We ran r²SCAN on HfNbPd in P4/nmm and found that its formation energy is -0.44 eV/atom. When Ru₂HfGe in Fm-3m is calculated with r²SCAN, the formation energy is -0.69 eV/atom. When CoMnCr₂Se₆ in R3 is calculated with r²SCAN, the formation energy is -0.64 eV/atom. When Cs₅V₂S₆ in C2/c is calculated with r2SCAN+rVV10, the formation energy is -1.40 eV/atom. When MgCu₃Al₉ in C2/m is calculated with r²SCAN, the formation energy is -0.07 eV/atom. We ran r²SCAN on CoAuS2 in R-3m and found that its formation energy is -0.44 eV/atom. We ran r²SCAN on CaMgInGa in F-43m and found that its formation energy is -0.34 eV/atom. We ran r²SCAN on NbV₄Ni₄P₄ in I4/m and found that its formation energy is -0.79 eV/atom. When K₂TlLaF₈ in P2/m is calculated with r²SCAN, the formation energy is -3.19 eV/atom. When LiBaCoF₆ in P2₁/c is calculated with r2SCAN+U, the formation energy is -3.11 eV/atom. When Ir₃Zn in C2/m is calculated with r²SCAN, the formation energy is -0.09 eV/atom. When LaPtZnGe₂ in I-4m2 is calculated with r²SCAN, the formation energy is -0.81 eV/atom. When C₁₁H₁₀Cu₂I₂N₂S in P-1 is calculated with r2SCAN+rVV10, the formation energy is -0.04 eV/atom. When RbLiPa₂S₅ in I4/mcm is calculated with r²SCAN, the formation energy is -1.84 eV/atom. We ran r2SCAN+rVV10 on Sr2SnSe3 in C2/c and found that its formation energy is -1.72 eV/atom. We ran r²SCAN on PdAgZnGa in F-43m and found that its formation energy is -0.28 eV/atom. We ran r2SCAN+rVV10 on IrI₂Br in C2/m and found that its formation energy is -0.26 eV/atom. When IrPt3Si4 in Pm is calculated with r²SCAN, the formation energy is -0.74 eV/atom. We ran r2SCAN+rVV10 on C4N5S3 in P-1 and found that its formation energy is 0.34 eV/atom. When K₂TlGaI₄ in P2/m is calculated with r2SCAN+rVV10, the formation energy is -1.07 eV/atom. We ran r²SCAN on LaNiAgSi2 in P4/nmm and found that its formation energy is -0.65 eV/atom. We ran r²SCAN on Li₂CuBrCl₂ in Cmc2₁ and found that its formation energy is -1.47 eV/atom. When Ni₃GeS₄ in C2 is calculated with r²SCAN, the formation energy is -0.41 eV/atom. We ran r2SCAN+U on CaTi4O8 in C2/m and found that its formation energy is -3.22 eV/atom. When Hf₂TaAg in P4/mmm is calculated with r²SCAN, the formation energy is 0.02 eV/atom. When CaAg₂Ge₂ in I4/mmm is calculated with r²SCAN, the formation energy is -0.32 eV/atom. We ran r²SCAN on Sc₃Mg₂Pd in Cmmm and found that its formation energy is -0.32 eV/atom. We ran r2SCAN+U+rVV10 on (NH₄)₂Mn₃(P₂O₇)₂·2H₂O in P2₁/c and found that its formation energy is -1.71 eV/atom. We ran r²SCAN on SrRhAgAs in P4/nmm and found that its formation energy is -0.64 eV/atom. When Li₈IrO₆ in R-3 is calculated with r²SCAN, the formation energy is -1.80 eV/atom. We ran r²SCAN on PuWN₃ in Ama2 and found that its formation energy is -1.08 eV/atom. When eriochalcite (CuCl₂·2H₂O) is calculated with r2SCAN+U+rVV10, the formation energy is -0.98 eV/atom. In the lab, CuCl2·2H2O (Pmna) shows a formation enthalpy of -821.3 kJ/mol for CuH4Cl2O2 (298 K, quoted from the National Bureau of Standards tables).